Computed values

r²SCAN predicts that Pd3In3Sn2 (R3m) (at 6 GPa) has a density of states within about 0.2 eV of the Fermi level of 0.375 states/eV per atom. GGA-PBE predicts that Mg$_2$CrB$_6$ (P6/mmm, no. 191) (remark: doubtful) has a density of states within about 0.2 eV of the Fermi level of 0.399 states/eV per atom. LDA (VWN) gives La$_2$Cu$_2$In (P4/mbm, no. 127) a density of states within about 0.2 eV of the Fermi level of 0.768 states/eV per atom. MS2 gives Zr$_4$CdAlC$_2$ (P-6m2, no. 187) a density of states within about 0.2 eV of the Fermi level of 0.552 states/eV per atom. r²SCAN predicts that MnAu$_2$ (I4/mmm, no. 139) has a density of states within about 0.2 eV of the Fermi level of 0.314 states/eV per atom, a mean Fermi velocity of 8.710 10⁵ m/s, a spin polarisation near the Fermi level of -12.94 % and a largest spin moment on one atom of 4.152 μB. In experiments on it, the ordered moment is 3.6 μB (powder, for Mn, 0 K, neutron diffraction). r²SCAN predicts that a 2D form of SiTe$_2$ (silicon ditelluride) has a density of states within about 0.2 eV of the Fermi level of 0.429 states/eV per atom. r²SCAN gives Ti$_5$CN$_4$ (I4/m, no. 87) (ε$_{biax}$ = +1.6% in the (001) plane) a density of states within about 0.2 eV of the Fermi level of 0.391 states/eV per atom, an energy relative to the unstrained cell of 8.503 meV/atom and a mean in-plane stress, positive in tension of 9.045 GPa. rVV10 gives CuSbS$_2$ (copper antimony disulphide) (R3m, no. 160) a density of states within about 0.2 eV of the Fermi level of 0.562 states/eV per atom and a mean Fermi velocity of 4.554 10⁵ m/s. rev-vdW-DF2 gives SnSi2CGe2 (P3m1) a density of states within about 0.2 eV of the Fermi level of 0.270 states/eV per atom. vdW-DF gives YAsSe2Te2 (P-6m2) a density of states within about 0.2 eV of the Fermi level of 0.635 states/eV per atom. GGA-PBEsol gives Si$_4$C$_3$Ge (Amm2, no. 38) a density of states within about 0.2 eV of the Fermi level of 0.106 states/eV per atom. GGA-PBEsol gives SnGe (I-4m2, no. 119) a density of states within about 0.2 eV of the Fermi level of 0.427 states/eV per atom. GGA-PBE gives a 2D form of VSnSe$_4$ a density of states within about 0.2 eV of the Fermi level of 0.470 states/eV per atom. GGA-PBEsol gives SmMn2Si2 (I4/mmm) a density of states within about 0.2 eV of the Fermi level of 2.047 states/eV per atom, a spin polarisation near the Fermi level of 60.93 % and a largest spin moment on one atom of 5.245 μB. RPBE predicts that CoZnTe$_2$ (P-3m1, no. 164) (-1.5% uniaxial deformation along [11-20]) has a density of states within about 0.2 eV of the Fermi level of 0.742 states/eV per atom, a mean Fermi velocity of 4.007 10⁵ m/s, an energy relative to the unstrained cell of 1.172 meV/atom and a uniaxial stress, positive in tension of -1.153 GPa. AM05 predicts that bcc elemental antimony has a density of states within about 0.2 eV of the Fermi level of 0.596 states/eV per atom and a mean Fermi velocity of 14.67 10⁵ m/s. GGA-PBE predicts that PtCoSi$_4$ (R-3m, no. 166) has a density of states within about 0.2 eV of the Fermi level of 0.196 states/eV per atom. GGA-PBE gives Pb2HfNbO6 (lead hafnium niobium oxide) (P4/mmm, #123) ((100) biaxial strain, ε_∥ = +2.25%, ε_⊥ = 0) (remark: doubtful) a density of states within about 0.2 eV of the Fermi level of 0.373 states/eV per atom. LDA gives RuPt$_2$ (P-3m1, no. 164) a density of states within about 0.2 eV of the Fermi level of 1.323 states/eV per atom and a mean Fermi velocity of 4.090 10⁵ m/s. GGA-PBE predicts that a 2D form of TaSnS$_3$Se (in-plane ε$_{xx}$ = ε$_{yy}$ = +1%) has a density of states within about 0.2 eV of the Fermi level of 0.361 states/eV per atom. r²SCAN+rVV10 gives B2 nickel monoaluminide (uniaxial [110] strain of +2%, laterally clamped) a density of states within about 0.2 eV of the Fermi level of 0.421 states/eV per atom and a mean Fermi velocity of 7.009 10⁵ m/s. rev-vdW-DF2 gives Ta$_3$WC$_4$ (R-3m, no. 166) (-1% uniaxial deformation along [0001]) a density of states within about 0.2 eV of the Fermi level of 0.336 states/eV per atom. r²SCAN predicts that ZrTi$_2$TaVN$_5$ (Imm2, no. 44) (uniaxial [001] strain of -4.5%, laterally clamped) has a density of states within about 0.2 eV of the Fermi level of 0.428 states/eV per atom, a spin polarisation near the Fermi level of 15.54 % and a largest spin moment on one atom of 1.719 μB. optB88-vdW predicts that InGa2Bi3 (P3m1) has a density of states within about 0.2 eV of the Fermi level of 0.139 states/eV per atom.